DFT results

[r2SCAN meta-GGA] SrHf2CoP4 (P3m1): volume per atom = 19.3 A^3/atom
[r2SCAN+rVV10] Hg3BeS4 (I-42m): volume per atom = 22.1 A^3/atom
[r2SCAN+U] SrTi3O4 (Ccc2): volume per atom = 13.1 A^3/atom
[r2SCAN meta-GGA] NiZrN2 (Cmcm): crystal density = 6.78 g/cm3, cohesive energy (E_coh) = 5.92 eV/atom, DOS at EF = 0.309 per eV per atom
[r2SCAN meta-GGA] Zr2AuIn2 (Fdd2): heat of formation = -0.43 eV/atom
[r2SCAN meta-GGA] LuAl3O6 (C2/c): net magnetization = 0.00 μB per atom
[a learned potential, on a structure that the potential relaxed and DFT didn't] AuSbTe3 (Pnma): volume of the MLFF-optimized structure without DFT optimization = 31.43 A^3/atom, formation energy from a machine-learning potential on its own relaxed structure without DFT relaxation = -0.020 eV/atom, MLIP energy above competing phases (MLIP-relaxed structure, no DFT relaxation) = 61 meV per atom
[r2SCAN meta-GGA] alpha2-trititanium aluminide: net magnetization = 0.00 μB per atom
[r2SCAN+rVV10] chalcopyrite copper indium diselenide (I-42d): net magnetization = 0.00 μB per atom
[r2SCAN meta-GGA] MnGa (Pmma): rigidity modulus = 32 GPa, E-modulus = 85 GPa
[r2SCAN meta-GGA] Sc2ZrRu (Cmcm): volume per atom = 20.9 A^3/atom
[DD-r2SCANH with spin-orbit coupling] gamma-CsPbI3 (Pnma): Eg^dir − Eg (DD-r2SCANH) = 0.00 eV
[r2SCAN meta-GGA] ordered In0.5GaAl0.5O3 (P21/c): crystal density = 5.67 g/cm3, decomposition energy (negative if stable) = 40 meV per atom, cohesive energy (E_coh) = 5.17 eV/atom
[r2SCAN+rVV10] Cr4Sb2P3 (Pm): heat of formation = -0.36 eV/atom
[r2SCAN+U] epidote (Ca2FeAl2Si3O12(OH)): calculated band gap = 2.63 eV
[r2SCAN meta-GGA] Lu3Sc2Al3O12 garnet: heat of formation = -3.67 eV/atom
[r2SCAN+rVV10] ScTi3Sb4 (R3) (remark: the magnetic order is undecided): largest atom-resolved magnetic moment = 0.21 μB, saturation magnetization = 0.00 T, magnitude of the spin polarization at the Fermi level = 0.00 %, lowest energy among non-FM spin configurations, referenced to FM = -1 meV per magnetic atom
[HSE06 hybrid DFT] MgTiO2 (P63/mmc): calculated direct gap Eg^dir = 2.26 eV, crystal density = 4.67 g/cm3, decomposition energy (negative if stable) = 56 meV per atom
[r2SCAN meta-GGA] WGaSi (Pbcm): crystal density = 9.85 g/cm3, decomposition energy (negative if stable) = 116 meV per atom, cohesive energy (E_coh) = 5.24 eV/atom, DOS at EF = 0.40 per eV per atom
[r2SCAN meta-GGA] (110) skutterudite cobalt triarsenide surface (Im-3), NSP calculation: surface formation energy = 1.29 J/m^2
[r2SCAN+U+rVV10] Na2VO(SO4)2 (Cc): rigidity modulus = 16 GPa, E-modulus = 40 GPa
[r2SCAN+U] LiMn2O4 (Imma) (remark: the magnetic order is undecided): saturation magnetization = 0.50 T, lowest energy among non-FM spin configurations, referenced to FM = -8 meV per magnetic atom
[r2SCAN+U+rVV10] Y2BiNiO6 (P1): heat of formation = -2.56 eV/atom
[r2SCAN meta-GGA] Zr2Nb(SO4)4F5 (P1), NSP calculation: calculated band gap = 3.07 eV
[r2SCAN+rVV10] tetradymite (Bi2Te2S), NSP calculation: volume per atom = 31.9 A^3/atom; vs experiment: Bi2Te2S (R-3m): volume = 32.29 Å³/atom (diffraction)
[r2SCAN+U] NiCoIr2O6 (Pmn21) (remark: the magnetic order is undecided): largest atom-resolved magnetic moment = 2.56 μB, saturation magnetization = 0.00 T, magnitude of the spin polarization at the Fermi level = 0.00 %, lowest energy among non-FM spin configurations, referenced to FM = -71 meV per magnetic atom
[GGA-PBEsol] V7CrGa4N4 (P63mc): heat of formation = -0.83 eV/atom
[r2SCAN+rVV10] NbAl2C3 (R3m): heat of formation = 0.13 eV/atom
[r2SCAN meta-GGA] scandium aluminate perovskite (Pnma): Debye average elastic wave velocity (vm) = 6.13 km/s, maximum sound velocity over all directions = 10.42 km/s, slowest speed of sound in any crystal direction = 4.99 km/s, polycrystalline acoustic impedance = 41.6 MRayl, amorphous limit of the lattice thermal conductivity at 300 K from the Cahill model = 1.68 W/mK
[r2SCAN+U] KTi2F7 (I4/mmm): volume per atom = 12.7 A^3/atom
[r2SCAN+U+rVV10] MnRhO2(SeO3) (P21/c): calculated band gap = 0.00 eV
[r2SCAN meta-GGA] B5C2N5 (P3m1): net magnetization = 0.00 μB per atom